## GeBiSbS4, sheet, +2% biaxial strain in its plane
PBEsol results
⟨dNN⟩: 2.701 angstrom
thickness excluding van der Waals radii: 9.437 angstrom
shortest center-to-vertex distance in the S coordination polyhedron: 2.666 angstrom
longest S–X distance (X = first-shell neighbor): 2.962 angstrom

## monoclinic NiCo2Fe in C2/m, monoclinic
PET-OMat-S (machine-learned potential) results
average volume per atom: 11.1 A^3/atom

## tetragonal AlGa2As3 in I-4m2, tetragonal
PBE results
average volume per atom: 23.7 A^3/atom

## rhombohedral IrCo3Si4 in R3, rhombohedral
PET-OMat-S (machine-learned potential) results
lowest zone-center optical phonon frequency (negative if imaginary): 121.3 1/cm

## trigonal GaCaGeH in P3m1, trigonal
PBE results
hole effective mass mh* harmonically averaged over directions: 0.139 m₀

## trigonal MoNbSSe3 in P3m1, trigonal
rVV10 results
average volume per atom: 21.4 A^3/atom

## InGaN2 in P3m1, +1% uniaxial strain along [11-20]
PBE results
energy relative to the unstrained structure: 0.773 meV atom⁻¹
applied uniaxial stress (σ > 0 for tension): 1.836 GPa

## monoclinic SnSiO4 in P21, monoclinic, lattice parameters set to GeSiO4 values
HSE06@PBE results
calculated Eg: 4.32 eV

## cubic Sc4ZnCdO8 in F-43m, cubic
WC results
calculated direct gap Eg,dir: 3.028 eV

## La-123 (LaBCO), +2% biaxial strain parallel to (001)
r²SCAN results
average volume per atom: 14.1 A^3/atom

## orthorhombic SnAg2Au in Amm2, orthorhombic
MACE-MPA-0 (machine-learned potential) results
shear modulus (VRH average): 14.17 GPa
E_VRH: 39.83 GPa

## SnSi3Ge4 in P-43m
PBEsol results
lowest zone-center optical phonon frequency (negative if imaginary): 68.05 1/cm

## trigonal YIn5N6 in P31m, trigonal
PET-MAD-S 1.6 (machine-learned potential) results
K0: 130 GPa

## monoclinic CuCo7Nb4 in P2/m, monoclinic, +0.5% [001] uniaxial strain
PBE results
average volume per atom: 12.8 A^3/atom

## orthorhombic Zn2CdMgO4 in Imm2, orthorhombic
MACE-MPA-0 (machine-learned potential) results
remark: doubtful: it relaxed to a cell whose proportions differ from the given one's by over 8%
shear modulus (VRH average): 42.02 GPa
E_VRH: 110.6 GPa
highest Gamma-point phonon wavenumber of the calculated cell: 504.6 1/cm
total-energy difference E − E(ordered P4/mmm): -8.006 meV atom⁻¹

## monoclinic Al2GaN3 in Cm, monoclinic, Cm configuration, 39% heteroatomic pairs
MACE-MPA-0 (machine-learned potential) results
average volume per atom: 11.0 A^3/atom

## tetragonal TaBiSr2O6 in P4/mmm, tetragonal
PET-OMat-S (machine-learned potential) results
average volume per atom: 15.7 A^3/atom

## cubic Al2IrLi in Fm-3m, cubic
optB88-vdW results
remark: doubtful: it includes the strain energy of another functional's geometry
ΔEf: -0.73 eV atom⁻¹

## cubic CoTi in Pm-3m, cubic, lattice parameters set to TiOs values
PET-OMat-S (machine-learned potential) results
shear modulus (VRH average): 56.55 GPa
E_VRH: 147.3 GPa
single-crystal elastic constant C11: 216.3 GPa
single-crystal elastic constant C12: 78.14 GPa
single-crystal elastic constant C44: 49.46 GPa
isotropic Poisson ratio (VRH): 0.302
observed: unstrained CoTi (Pm-3m): shear modulus = 54 GPa, Young's modulus = 143 GPa, C11 = 203 GPa (rectangular parallelepiped resonance), C12 = 129 GPa (rectangular parallelepiped resonance), C44 = 68 GPa (rectangular parallelepiped resonance)

## Fe4Pt5Ni7 in P-4m2
EAM (force field) results
average volume per atom: 11.9 A^3/atom

## cubic PdPtSi in F-43m, cubic
PBE results
ΔEf: -0.66 eV atom⁻¹

## rock-salt zinc(II) oxide
LDA results
K0: 210 GPa
observed: bulk modulus = 191 GPa (powder, 300 K, X-ray P-V-T Birch-Murnaghan fit)

## monoclinic PtHfSe4 in P2/m, monoclinic
r²SCAN+rVV10 results
remark: doubtful: it includes the strain energy of another functional's geometry
ΔEf: -0.91 eV atom⁻¹

## SnCsBrCl2 perovskite in P4/mmm, tetragonal
PBEsol results
average volume per atom: 35.1 A^3/atom

## Pb2TiZrO6 in P4/mmm
PBEsol results
average volume per atom: 13.1 A^3/atom

## rhombohedral Al2PSb in R3m, rhombohedral, Pm configuration, 50% heteroatomic pairs
PBEsol results
total-energy difference E − E(ordered R3m): 0.000 meV atom⁻¹

## orthorhombic CoRhFe2 in Cmmm, orthorhombic
PW91 results
D(E) averaged from about 0.2 eV below to about 0.2 eV above EF: 0.931 states/eV per atom
spin polarization ratio near the Fermi energy: -62.12 %
maximum atom-resolved spin moment: 2.930 μB

## BaPbTi2O6 in Amm2, on the lattice of BaPbSn2O6
PBEsol results
⟨dNN⟩: 2.023 angstrom
mean distance between the titanium site and the 6 closest atoms: 2.069 angstrom

## hexagonal YCs2AsSe in P-6m2, hexagonal, +2% biaxial strain parallel to (0001)
LDA results
unit cell dimension a: 4.768 angstrom
cell parameter along the c axis: 10.28 angstrom
ρ_calc: 4.173 g/cm³
⟨dNN⟩: 3.108 angstrom
shortest center-to-vertex distance in the As coordination polyhedron: 2.753 angstrom
longest As–X distance (X = first-shell neighbor): 2.753 angstrom

## spinel CdY2S4 in Fd-3m, cubic, +1% biaxial strain parallel to (001)
LDA results
remark: doubtful: the differences between the cells may be largely numerical noise or rounding
me*: 0.21 m₀

## monoclinic In4As3Sb in Pc, monoclinic
PBE+D3 results
remark: doubtful: it includes the strain energy of another functional's geometry
ΔEf: -0.18 eV atom⁻¹

## InGaAlAs3 in Imm2, +1.5% biaxial strain in the (100) plane
PET-OMAD-S (machine-learned potential) results
average volume per atom: 25.0 A^3/atom